* Ga4AlP2As3 (I-4m2): AM05 harmonic average of the effective mass of holes over crystal directions 0.167 m_0
* In3I2Br (P-6m2): DFT (PBE) lowest ω_opt(Γ) (< 0 if imaginary) 23.63 cm-1
* Tl2CuAgS4 (No. 82): DFT (PBEsol) density 6.314 g/cm³, average nearest-neighbor distance ⟨d_NN⟩ 2.372 Å, lattice parameter a 5.682 Å, c 11.54 Å, mean distance between the thallium site and the 4 closest atoms 2.580 Å
* defect chalcopyrite ZnGa2S4 (I-4): DFT (PBE) V/N 21.6 A^3/atom
* L10 NiFe, biaxial ε_∥ = +2%, (001) plane: DFT (PBEsol) V/N 11.0 A^3/atom [observed: unstrained NiFe (P4/mmm): volume = 11.49 Å³/atom (diffraction)]
* HfGeSi4N8 (No. 82), +1.5% axial strain along [001] at fixed cross-section: DFT (PBEsol) average nearest-neighbor distance ⟨d_NN⟩ 1.774 Å, minimum distance from Hf to its nearest neighbors 2.003 Å, longest center-to-vertex distance in the Hf coordination polyhedron 2.003 Å
* Pb2YNaO6 (No. 123), at a pressure of 4 GPa: PET-OMAD-S (machine-learned potential) V/N 14.2 A^3/atom
* ZrHf2SSe5 (No. 156), biaxial ε_∥ = +0.8%, (0001) plane: DFT-LDA V/N 23.3 A^3/atom
* infinite-layer FeSrO2: DFT (PBE) V/N 13.5 A^3/atom [observed: volume = 13.84 Å³/atom (diffraction)]
* InMo6S8 Chevrel phase, biaxial ε_∥ = -2.25%, (0001) plane: PET-OMat-S (machine-learned potential) V/N 18.3 A^3/atom
* zinc-blende SiC, +2.4% [001] uniaxial strain: rSCAN V/N 10.5 A^3/atom [observed: unstrained SiC (F-43m): volume = 10.35 Å³/atom (diffraction)]
* La2CH2 (I-4m2), at 4 GPa: HSE06 hybrid DFT calculated electronic band gap 0.00 eV
* Ta2LuYO8 (No. 3): MACE-MPA-0+D3(BJ) (machine-learned potential) (remark: without LO-TO splitting) highest Γ-point phonon frequency 792 cm-1
* CdMgGe2P4 (No. 82), biaxial ε_∥ = +2.4%, (001) plane: RPBE V/N 23.8 A^3/atom
* Pd3Ni3Mn2N2 (P4mm), +0.8% uniaxial strain along [001]: DFT (PBE) net magnetization 1.01 μ_B/atom
* Pt2Sn2S7Se (No. 8): PBE+D3(BJ) conduction-band effective mass 0.45 m_0
* monoclinic YLiO2 (No. 14), (001) in-plane biaxial strain of +2.4%, no out-of-plane cell relaxation: vdW-DF-cx conduction-band effective mass 0.47 m_0
* Zn2CuO3 (No. 186): DFT (PBE) density 5.495 g/cm³, average nearest-neighbor distance ⟨d_NN⟩ 1.980 Å, lattice parameter a 3.258 Å, c 15.93 Å, mean distance between the copper site and the 4 closest atoms 1.991 Å
* GaIn3Se2S2 (No. 156), biaxial ε_∥ = -1%, (0001) plane: PET-OMat-S+D3(BJ) (machine-learned potential) lowest ω_opt(Γ) (< 0 if imaginary) 19.03 cm-1
* CsBiO3 (Pm-3m): PET-OMat-S (machine-learned potential) longitudinal acoustic velocity (polycrystalline average) 4.614 km s⁻¹, polycrystalline shear wave velocity 2.788 km s⁻¹, Debye temperature (elastic) 354.9 K
* cubic BaF2 (Fm-3m): DFT (PBE) lattice parameter a 6.283 Å, density 4.696 g/cm³, average nearest-neighbor distance ⟨d_NN⟩ 2.721 Å, minimum distance from F to its nearest neighbors 2.721 Å, longest center-to-vertex distance in the F coordination polyhedron 2.721 Å [observed: a = 6.2 Å (298 K), density = 4.893 g/cm³ (cubic, 298 K)]
* ZnNi2La (No. 194): DFT (PBE) (remark: doubtful: it includes the strain energy of another functional's geometry) formation energy per atom -0.31 eV/atom
* NiPd2PtSi4 (No. 6), biaxial ε_∥ = -1%, (001) plane: DFT-LDA mean density of states in a window of roughly ±0.2 eV centred on E_F 0.288 states/eV per atom, strain energy per atom 2.595 meV atom⁻¹, average in-plane stress (tensile positive) -2.643 GPa
* GeSi2O6 (No. 5), biaxial ε_∥ = +1%, (001) plane: PET-MAD-S 1.6 (machine-learned potential) strain energy per atom 0.662 meV atom⁻¹, average in-plane stress (tensile positive) 0.816 GPa